{"formula": "ZB InP", "case": "shear strain of +1.8% between the [001] and [110] directions", "xc": "HSEsol", "remark": "without LO-TO splitting", "highest optical phonon frequency at Γ [cm-1]": 310, "measured": "unstrained InP (zinc blende, F-43m): highest zone-centre phonon = 302 cm⁻¹ (confocal micro-Raman)"}
{"formula": "Li2TiTeO6", "sg": "Fm-3m", "xc": "MACE-MPA-0 (machine-learned potential)", "remark": "without LO-TO splitting", "highest optical phonon frequency at Γ [cm-1]": 853}
{"formula": "SrCuYSe3", "sg": "P2_1/m", "xc": "DFT-PBEsol", "remark": "without LO-TO splitting", "highest optical phonon frequency at Γ [cm-1]": 209}
{"formula": "CoAgTe4", "sg": "P2/m", "xc": "hybrid DFT (HSE06)", "remark": "without LO-TO splitting", "highest optical phonon frequency at Γ [cm-1]": 257}
{"formula": "CsMg4PAs2", "sg": "P4/mmm", "case": "at 4.5 GPa", "xc": "DFT (r2SCAN)", "remark": "without LO-TO splitting", "highest optical phonon frequency at Γ [cm-1]": 347}
{"formula": "Na2Bi2O2SSe", "sg": "P4mm", "case": "uniaxial [001] strain of -0.75%", "xc": "r²SCAN+D4", "remark": "without LO-TO splitting", "highest optical phonon frequency at Γ [cm-1]": 452}
{"formula": "Zr4V3CrGe4", "sg": "C2/m", "case": "under an applied pressure of 10 GPa", "xc": "PET-OMAD-S (machine-learned potential)", "remark": "without LO-TO splitting", "highest optical phonon frequency at Γ [cm-1]": 329}
{"formula": "NaCdIrH6", "sg": "F-43m", "case": "at 2.5 GPa", "xc": "DFT (LDA)", "remark": "without LO-TO splitting", "highest optical phonon frequency at Γ [cm-1]": 2109}
{"formula": "Pt2Si", "sg": "I4/mmm", "case": "shear strain of +5.4% between the [110] and [001] directions", "xc": "MACE-MPA-0 (machine-learned potential)", "remark": "doubtful; without LO-TO splitting", "highest optical phonon frequency at Γ [cm-1]": 332}
{"formula": "CsHO", "sg": "Cmc2_1", "case": "ε_biax = +3% in the (001) plane", "xc": "DFT-PBEsol", "remark": "without LO-TO splitting", "highest optical phonon frequency at Γ [cm-1]": 3344}
{"formula": "ordered GaP0.25As0.25Sb0.5", "sg": "Pmm2", "xc": "DFT (r2SCAN)", "remark": "without LO-TO splitting", "highest optical phonon frequency at Γ [cm-1]": 329}
{"formula": "ordered Mg0.5Hg0.5Te", "sg": "P-4m2", "case": "ε_biax = -0.5% in the (001) plane", "xc": "hybrid DFT (HSE06)", "remark": "without LO-TO splitting", "highest optical phonon frequency at Γ [cm-1]": 253}